DFT results

Ag₃Sn in #59 by GGA-PBEsol → V/N 18.1 Å3/atom; vs observed: volume = 18.49 Å³/atom (diffraction)
MgZn₃O₄ in #6 by r²SCAN → V/N 11.9 Å3/atom
Na2SiO3 in Cmc21 by SevenNet-l3i5 (machine-learned potential) → V/N 13.3 Å3/atom; vs observed: volume = 12.58 Å³/atom (diffraction)
Pb₂SeS in #123 by LDA → V/N 26.2 Å3/atom
In₂ScGa₂AlN₆ in #8 by GGA-PBEsol → V/N 13.0 Å3/atom
Lu2GaAlO6 in R3 by r²SCAN → V/N 10.6 Å3/atom
ZrN (zirconium nitride) in #194 by r²SCAN → V/N 12.1 Å3/atom; vs observed: ZrN (Fm-3m): volume = 11.99 Å³/atom (diffraction)
CdMgSSe in #25 by PET-OMat-S (machine-learned potential) → V/N 26.4 Å3/atom
rock-salt LiCl in Fm-3m by rev-vdW-DF2 → V/N 16.8 Å3/atom; vs observed: volume = 17.00 Å³/atom (diffraction)
B2 YCu by r²SCAN → V/N 20.8 Å3/atom
Nb₆AlSn in #200 by LDA → V/N 17.1 Å3/atom
Sr2TiSnO6 in Fm-3m by SevenNet-0 (machine-learned potential) → V/N 13.1 Å3/atom